- NaTlF2 in R-3m, No. 166, (11-20) slab, slab thickness = 3.5 Å: HSE06@PBE ionization energy 6.9 eV
- HfTi3N4 in P4/mmm, (110) surface, 10.9 Å film: PET-OMAD-S (machine-learned potential) surface energy 1.3 J/m²
- Ni4Pt6CoFe in I4/mmm, No. 139: MACE-MPA-0 (machine-learned potential) bulk modulus 214 GPa
- Ga5CoTi in P4/mmm, No. 123, Zr(Ti), substituted fraction x = 1/4: PBE substitution energy -0.6 eV
- ordered In0.8Ga0.2Sb in R3m, No. 160, (11-20) slab, slab thickness = 4.6 Å: PBE electron affinity 3.8 eV
- galena (PbS) in Fm-3m, No. 225, (110) slab, slab thickness = 10.6 Å: PW91 electron affinity 4.3 eV; vs expt.: PbS (Fm-3m): electron affinity 4.6 eV (300 K)
- BiLiCl4 in C2/m, No. 12: LDA (remark: doubtful) electron effective mass 0.69 electron masses
- GaIn2As3 in Imm2, No. 44, Ge(As) (next to 2 Ga and 2 In), substituted fraction x = 1/15: PBE+D3(BJ) theoretical gap between filled and empty levels 0.000 eV
- Ga8Se7S in P3m1: vdW-DF-cx theoretical widest gap near the Fermi level 0.757 eV, theoretical gap between filled and empty levels 0.757 eV
- Co3B in Pnma, No. 62, (001) slab, slab thickness = 8.7 Å: PBEsol magnetic moment 0.9 μB per atom
- SnZnPAs in Cc, No. 9: PBE bulk modulus 59 GPa
- Bi3NiPt2Lu3 in Imm2, No. 44: PET-OMat-S+D3(BJ) (machine-learned potential) volume 23 Å³ per atom
- SnZnO2 in Pm, No. 6: PBE lattice constant a 3.596 Å, lattice constant b 3.439 Å, lattice constant c 5.245 Å, β of the conventional cell 104.5 °
- 1T-HfS2 in P-3m1, No. 164, 2D form, thickness of 3 layers: HSE06 theoretical band gap 1.9 eV; vs expt.: bulk HfS2 (1T layered, P-3m1): band gap 2.0 eV
- FeTaP in Pnma, No. 62, (001) slab, slab thickness = 13.7 Å: PBEsol (remark: doubtful) work function 4.2 eV
- Hf5TaCN5 in P3m1, No. 156: r2SCAN lattice constant a 3.208 Å, lattice constant c 15.59 Å